SevenNet-l3i5+D3(BJ) (machine-learned potential) gives ordered CuIn0.5Al0.5O2 [P-3m1, no. 164] a bulk modulus of 151 GPa.
HSEsol gives ordered TlMg0.5Zn0.5H3 [Fm-3m, no. 225] ((110)-plane biaxial strain: +1.6%) (remark: doubtful: the step to a band edge, which was taken from another method's bands, may not hold here) a theoretical band gap E_g of 1.40 eV.
DFT-PBEsol gives CaLa2Se4 [I-42d, no. 122] a static ε_r of 20.4.
optB88-vdW gives Sc2V2PtCu [P4/mmm] (at 8 GPa) a DOS near E_F (about ±0.2 eV) of 0.904 states/eV per atom.
Experimentally, FePO4 (Pnma) has an ordered moment of 4.15 μB (for Fe, at 2 K, by neutron diffraction, on a powder). DFT-PBEsol predicts that iron(III) phosphate-II (+2% biaxial strain in (001), no Poisson relaxation) has a largest local magnetic moment (spin contribution) of 3.866 Bohr magnetons.
DFT (LDA) predicts that Bi2FeAlO6 [R3, no. 146] (remark: doubtful: it includes the strain energy of another functional's geometry) has a heat of formation of -1.79 eV/atom.
DFT-r2SCAN predicts that Sn4Se5S3 [Cm] (-1% biaxial strain in the (010) plane) (remark: doubtful) has a hole conductivity effective mass (directional harmonic mean) of 0.713 m_e.
PET-OMat-S (machine-learned potential) gives rutile titania [P42/mnm, no. 136] ((100)-plane biaxial strain: +0.75%) an E(ε) − E(0) of 1.223 meV/atom and a mean biaxial stress (tension positive) of 2.406 GPa.
DFT-PBEsol predicts that ordered In0.875Ga0.125As0.75Sb0.25 [Pm, no. 6] ((100)-plane biaxial strain: -0.8%) has an atomic volume of 28.7 Å³ per atom.
DFT (LDA) gives WC (tungsten monocarbide) [P63mc, no. 186] (in the WN lattice) (remark: doubtful) a DOS near E_F (about ±0.2 eV) of 0.246 states/eV per atom.
Experiment gives LaS (Fm-3m) a bulk modulus of 89 GPa. DFT-PBEsol predicts that rock-salt lanthanum monosulphide [Fm-3m, no. 225] has a bulk modulus of 91 GPa.
DFT-PBEsol predicts that Y2O3 [R-3c] (-1.5% biaxial strain in the (0001) plane) has an effective mass of electrons of 0.47 m_e.
DFT-PBEsol predicts that Ti2NBr [P-6m2, no. 187] has a lowest q = 0 optical phonon frequency ν_opt (minus sign if imaginary) of 164.8 cm⁻¹.
Measurements on unstrained AlPO4 (P3221) find a volume of 12.88 Å³/atom (298 K, diffraction). DFT-PBE predicts that α-quartz-type aluminum orthophosphate ((11-20)-plane biaxial strain: -0.8%) has an atomic volume of 13.5 Å³ per atom.
When unstrained Fe3PO7 (rhombohedral, non-centrosymmetric, R3m) is measured, the ordered moment is 4.3 μB (powder, for Fe). mBJ gives grattarolaite (Fe3PO7) ((0001)-plane biaxial strain: -2.4%) (remark: not the ground state) a largest local magnetic moment (spin contribution) of 4.187 Bohr magnetons.
MACE-MPA-0 (machine-learned potential) predicts that In2Al5AsSb4P2 [Cm, no. 8] (uniaxial strain ε = +0.5% along [100]) has an E(ε) − E(0) of 0.103 meV/atom and a longitudinal stress in uniaxial tension (+) or compression (−) of 0.245 GPa.
DFT-PBEsol gives CuMgSe2 [R3m, no. 160] (uniaxial strain ε = +1% along [0001]) a unit cell dimension a of 3.970 angstrom, a unit-cell parameter c of 20.12 angstrom, a density of 4.459 g/cm³, an average nearest-neighbor distance of 2.421 angstrom, a shortest bond length from Cu to its first coordination sphere of 2.389 angstrom and a first-shell Cu bond distance (max.) of 2.394 angstrom.
DFT-PBEsol gives hexagonal tungsten mononitride [P-6m2, no. 187] a DOS near E_F (about ±0.2 eV) of 0.504 states/eV per atom and an avg. Fermi velocity v_F of 7.194 10⁵ m/s.
DFT-PBE predicts that ordered Hf0.5Zr0.5O2 [P-4m2, no. 115] (uniaxial strain ε = +1% along [100]) has an effective mass of electrons of 0.86 m_e.
PET-OMAD-S+D3(BJ) (machine-learned potential) predicts that chalcopyrite copper aluminium diselenide has a heat of formation of -0.52 eV/atom.
DFT-PBEsol gives LiBSeTe [Pmm2, no. 25] a DOS near E_F (about ±0.2 eV) of 0.162 states/eV per atom and an avg. Fermi velocity v_F of 3.665 10⁵ m/s.
DFT-PBEsol predicts that WTaCo6 [P-6m2] has a theoretical band gap E_g of 0.00 eV.
DFT-PBE gives t-zirconium oxide (+1% strain along the [001] axis, no transverse cell relaxation) an effective mass of electrons of 0.82 m_e.
DFT-HSE06 predicts that Ge4SSe3 [Pm] (at 4 GPa) has a theoretical direct gap E_g,dir of 1.335 eV.
RPBE gives a 2D slab of ordered SnS0.75Se0.25 (ε_biax = +0.75% in plane) (remark: doubtful) an E_vac − E_CBM of 3.13 eV.
AM05 predicts that CoMgAl4O8 [F-43m, no. 216] has a magnetization M of 0.21 Bohr magnetons per atom.
LAK gives CoNi2GeSi2 [Pm, no. 6] ((001)-plane biaxial strain: +3%) a DOS near E_F (about ±0.4 eV) of 0.289 states/eV per atom, an E(ε) − E(0) of 13.80 meV/atom and a mean biaxial stress (tension positive) of 5.967 GPa.
EAM (force field) gives NiAg [P-6m2, no. 187] a lowest q = 0 optical phonon frequency ν_opt (minus sign if imaginary) of 94.99 cm⁻¹.
Experiment gives WO3 (P4/nmm) a volume of 13.83 Å³/atom (diffraction). DFT-PBEsol predicts that tetragonal tungstic oxide [P4/nmm, no. 129] has an atomic volume of 13.9 Å³ per atom.
WC predicts that Co2Al13Cd [Amm2, no. 38] ((001)-plane biaxial strain: +0.5%) has a DOS near E_F (about ±0.4 eV) of 0.450 states/eV per atom.
DFT-PBEsol predicts that CsLuScCAs [P42mc, no. 105] has an effective mass of electrons of 2.13 m_e.
RPBE gives BaSiO3 (barium metasilicate) [Amm2, no. 38] an effective mass of electrons of 0.42 m_e.